Calculated properties

[DD-r2SCANH with spin-orbit coupling] KIO3 in I-42m: computed bandgap = 5.33 eV [observed: KIO3 (P1): optical gap 4.02 eV (single crystal, 298 K, optical absorption edge)]
[r2SCAN+rVV10] InTe in P63/mmc: computed bandgap = 0.00 eV [observed: InTe (I4/mcm): band gap 0.22 eV (polycrystal, optical absorption)]
[r2SCANh] SrHgSeS in Cm: computed bandgap = 2.56 eV
[DFT-r2SCAN] NbRe₂ in P-3m1: computed bandgap = 0.00 eV
[r2SCAN+rVV10] Ca₃Ru(CN)₄ in P-1: computed bandgap = 0.49 eV
[DFT-r2SCAN] LaNi₅Sb₃ in Pnma: computed bandgap = 0.00 eV
[r2SCAN+rVV10] BaSrSiSe₄ in P2₁: computed bandgap = 2.73 eV
[DFT-HSE06] gamma-CaSO₄ in P6₂22: computed bandgap = 7.60 eV
[r2SCAN+rVV10] CsPbCl₃ in R-3c: computed bandgap = 2.53 eV
[DFT-HSE06] YAu₂ScO₄ in P2/m: computed bandgap = 3.01 eV
[DFT-r2SCAN] Cu₂ZnS₃ in P6₃/mmc: computed bandgap = 0.00 eV
[r2SCAN+rVV10] LaRuBr in P-3m1: computed bandgap = 0.00 eV
[DFT-r2SCAN] Na₂CaRhSi in P4/nmm: computed bandgap = 0.00 eV
[DFT-r2SCAN] LaHgCd in P-6m2: computed bandgap = 0.00 eV
[DFT-HSE06] ScCr₃Se₄S₂ in P-1: computed bandgap = 0.71 eV
[DFT-r2SCAN] Li2CN2 in I4/mmm: computed bandgap = 3.62 eV
[DFT-r2SCAN] Sr3CaNb2O9 in P-3c1: computed bandgap = 3.62 eV
[HSE06+D3] PbBi₆Te₁₀ in R-3m: computed bandgap = 0.64 eV
[HSE06+D3] (C₄H₅O₂N₃)(NH₃) in P1: computed bandgap = 3.32 eV
[HSE06+D3] AsTeI in R3m: computed bandgap = 1.34 eV
[DFT-HSE06] LiAlF₄ in C2/c: computed bandgap = 9.91 eV
[HSE06 with spin-orbit coupling] Fr₂NaYF₆ in Fm-3m: computed bandgap = 8.00 eV
[DFT-HSE06] YbClF in P4/nmm: computed bandgap = 3.24 eV
[DFT-HSE06] Hg(OH)F in P2₁2₁2₁: computed bandgap = 2.83 eV